With revTPSS, we obtain for wurtzite InAs (P63mc) a volume of 29 Å³/atom. In the lab, InAs (F-43m) shows a volume of 27.79 Å³/atom (diffraction).